DFT results

We ran PW91 on the (1 0 0) surface plane of AlIn₆ (space group #12) (5.8 Å film) (remark: doubtful: it includes the strain energy of another functional's geometry) and found that its surface energy is 0.33 J/m2.
When a sheet of β-GaSe (space group P63/mmc) (1 layer) is calculated with PBE0@PBE, the calculated band gap is 3.55 eV. Experiment gives GaSe (P63/mmc) a band gap of 3.0 eV (film, doped, 2 layers, 77 K, scanning tunnelling spectroscopy).